DFT results

1. (110)-oriented HfPt2Au surface (space group P4/mmm, tetragonal), 9.7 Å thick: hybrid DFT (HSE06) workfunction 4.8 eV
2. Ba3Zr2PbO9 (space group P-3m1, trigonal), Bi_Zr, 1-in-6 replacement: DFT (LDA) (remark: doubtful: it includes the strain energy of another functional's geometry) substitutional energy 8.3 eV
3. InGa3Se4, two-dimensional (2D) nanosheet: r2SCAN+rVV10 calculated largest gap near EF 2.171 eV, calculated energy separation between the highest filled and lowest empty states 2.171 eV
4. Cs5CuAs2 (space group R-3m): hybrid DFT (HSE06) conduction-band effective mass 0.22 m_0
5. La2PtPdP2 (space group P-6m2), Se substituting for P (next to 3 Pd), 1 in 8: MGGAC DOS near EF (about ±0.4 eV) 0.474 states/eV per atom
6. K2Rb2CdP2 (space group R3m, rhombohedral): DFT-PBEsol ΔEf -0.3 eV per atom
7. Fe4Co3Ni (space group R-3m, rhombohedral): DFT (r2SCAN) lattice parameter a 4.015 Å, unit-cell parameter c 19.68 Å
8. (11-20)-oriented In2O3 surface (space group R-3, rhombohedral), 5.5 Å thick: DFT (LDA) ionisation energy 6.8 eV; vs lab value: In2O3 (Ia-3): ionisation energy 8.15 eV
9. GeSiO4 (space group P-421m, tetragonal), Ge_Si×, 24-atom cell, μi = μi(pure element): DFT-PBEsol defect formation enthalpy ΔHf 3.0 eV
10. YNb17C9 (space group R3m, rhombohedral): DFT (r2SCAN) DOS near EF (about ±0.4 eV) 0.475 states/eV per atom
11. Ag2GaAl6 (space group C2/m, monoclinic): r2SCAN+SOC DOS near EF (about ±0.4 eV) 0.387 states/eV per atom
12. La6Cu3Zn11InGa9 (space group P2, monoclinic): DFT (LDA) (remark: doubtful: the average over energy may be far from the value at the Fermi level itself, and can even change the other way) DOS near EF (about ±0.4 eV) 0.416 states/eV per atom
13. (100)-oriented Hf3Zr2Mn surface (space group Cmmm, orthorhombic), 4.9 Å thick: DFT (r2SCAN) average nearest-neighbor distance 2.647 Å, distance between the top and bottom atomic planes of the slab 2.657 Å, shortest nearest-neighbor distance 2.457 Å
14. SrCaRu2Pb4O12 (space group P-1, triclinic): AM05 (remark: doubtful: it includes the strain energy of another functional's geometry) E_mix (ref. SrRuPb2O6 and CaRuPb2O6, both P21/c) 6.932 meV per atom
15. Pd2Au2AgCu2 (space group C2/m): DFT (r2SCAN) shortest nearest-neighbor distance 2.632 Å
16. (100)-oriented YCuBi2 surface (space group P4/nmm, tetragonal), 9.0 Å thick: DFT (r2SCAN) average nearest-neighbor distance 2.827 Å, distance between the top and bottom atomic planes of the slab 7.582 Å, shortest nearest-neighbor distance 2.643 Å
17. Ni2AuAgSn4 (space group C2/m, monoclinic): hybrid DFT (HSE06) DOS near EF (about ±0.2 eV) 0.327 states/eV per atom
18. YRh5SnP2 (space group P4/mmm), neutral N interstitial, 36-atom cell, from the pure elements: r2SCAN+rVV10 (remark: doubtful: it includes the strain energy of another functional's geometry) defect formation enthalpy ΔHf 0.3 eV
19. (100)-oriented Y5SiSe4 surface (space group I4/m, tetragonal), 4.5 Å thick: MS1 (remark: doubtful: it includes the strain energy of another functional's geometry) surface energy per unit area 0.9 J/m2
20. TiNbMo2Al12 (space group I4/mmm, tetragonal), Nb_Al× (next to 8 Al and 4 Mo), supercell of 32 atoms: mBEEF DOS near EF (about ±0.4 eV) 0.352 states/eV per atom
21. 3R beta-CuCNS, Pt_Cu, 1-in-8 replacement: hybrid DFT (HSE06) (remark: doubtful: the run may have ended in a false, metastable or unconverged electronic or spin state) calculated largest gap near EF 2.687 eV; vs lab value: undoped CuCNS (beta, hexagonal (rhombohedral), R3m): band gap 3.6 eV (powder, UV-visible absorption)
22. V3B2 (space group P4/mbm, tetragonal), F_B, 1-in-12 replacement: hybrid DFT (HSE06) DOS near EF (about ±0.4 eV) 0.270 states/eV per atom
23. ScSb3Se4Te2, two-dimensional (2D) nanosheet: DFT (r2SCAN) (remark: doubtful) ionisation energy 5.9 eV
24. IrPt4Pd3 (space group C2/m): DFT (r2SCAN) lattice parameter a 5.518 Å, cell length b 5.513 Å, unit-cell parameter c 8.343 Å